Calculations on CaHfO3 (calcium hafnium oxide) [R-3] with LDA yield a volume of 12.9 Å³/atom. With MACE-MPA-0 (machine-learned potential), we obtain for Cd2Zn2Hg2S3Se3 [P1] a volume of 26.2 Å³/atom. With rev-vdW-DF2, we obtain for Ga2NP [Pmma] (remark: doubtful: the cells may differ in a second way, such as a distortion that only some of them made, so their differences needn't come from the stated change) a volume of 16.0 Å³/atom. With PET-OMAD-S+D3(BJ) (machine-learned potential), we obtain for YScInN3 [Imm2] a volume of 12.4 Å³/atom. With HSE06, we obtain for Ti3MoC4 (titanium molybdenum carbide) [I4/mmm] a volume of 9.9 Å³/atom. With r²SCAN, we obtain for Al4InGaP4As2 [Cm] (uniaxially strained by +4.5% along [001]) a volume of 22.6 Å³/atom. Calculations on Co5Fe3 [Pmmm] with PBEsol yield a volume of 10.8 Å³/atom. With PBEsol, we obtain for Tl3SeO4F [I4/mcm] (+2.4% uniaxial strain along [001]) a volume of 18.4 Å³/atom. Calculations on Fe3Se4 (iron selenide) [P63/m] with PBEsol yield a volume of 17.2 Å³/atom. Experiment gives Fe3Se4 (C2/m) a volume of 17.70 Å³/atom (diffraction). Calculations on Pb2CaB6O12 [R-3] with MACE-MPA-0 (machine-learned potential) yield a volume of 12.5 Å³/atom. Calculations on Cs3NaTe4 (cesium sodium telluride) [Immm] (uniaxially strained by -1.6% along [001]) with PBEsol yield a volume of 46.8 Å³/atom. With PET-OMat-S (machine-learned potential), we obtain for Cr6InSi (chromium indium silicide) [Pm-3] (under biaxial strain of -1% in the (001) plane) a volume of 12.6 Å³/atom. With PET-MAD-S 1.6 (machine-learned potential), we obtain for YCo2Si2 (yttrium cobalt silicide) [I4/mmm] (under 20 GPa) a volume of 12.9 Å³/atom. With MACE-MPA-0 (machine-learned potential), we obtain for intermetallic Co2Pt2PdNi [P4mm] (under biaxial strain of -1.5% in the (001) plane) a volume of 13.3 Å³/atom. With PBEsol, we obtain for Ba3Sr3Pb2SiGe3 [C2] a volume of 32.4 Å³/atom. With PBEsol, we obtain for Sc2Cu6Ge (scandium copper germanide) [C2/m] (under 3 GPa) a volume of 13.8 Å³/atom.